Crystal; Space group; System; Theory; Remark; Calculated E_gap [eV]; experiment
monoclinic Au-Sn compound Au5Sn2; C2/c; -; DFT (r2SCAN); -; 0.00; -
hexagonal Zr-Mn-Fe compound Zr2MnFe3; P6_3/mmc; -; DFT (r2SCAN); -; 0.00; -
tetragonal barium strontium yttrium oxide (Ba11Sr4YO16); I4/mmm; -; r²SCAN0; -; 0.00; -
orthorhombic titanium tin selenide (TiSn2Se4); Pbam; -; hybrid DFT (HSE06); -; 0.50; -
melilite-type Sr2ZnGe2O7; -; start: r²SCAN; GW (G0W0 from r²SCAN); -; 6.04; band gap = 4.31 eV (powder, 295 K, diffuse reflectance)
tetragonal magnesium mercury zinc selenide (MgHgZn2Se4); I-42m; -; hybrid DFT (HSE06); -; 1.92; -
Ca3MgTe4; R-3m; -; hybrid DFT (HSE06); -; 2.38; -
cubic lithium magnesium platinum antimonide (LiMgPtSb); F-43m; -; r²SCAN+rVV10; -; 0.00; -
InSe2; C2/m; -; hybrid DFT (HSE06); -; 0.86; -
triclinic indium niobium selenide (In17NbSe27); P1; -; r²SCAN+rVV10; -; 0.00; -
trigonal zinc vanadium tungsten nitride (Zn17VW18N36); P-3m1; -; hybrid DFT (HSE06); -; 0.97; -
LiH2SeI; P21; -; optB86b-vdW; -; 3.67; -
tetragonal magnesium mercury cadmium sulfide (MgHgCd2S4); I-42m; -; DD-r²SCANH with spin-orbit coupling; -; 2.69; -
tetragonal barium gallium aluminum selenide (BaGaAlSe4); P4/nbm; -; r²SCAN+rVV10; -; 2.36; -
Cd2GeTe4; I-4; -; hybrid DFT (HSE06); -; 1.28; -
cubic cesium sodium samarium fluoride (Cs2NaSmF6); Fm-3m; -; GW (G0W0 from r²SCAN); 4f levels left out; 11.19; -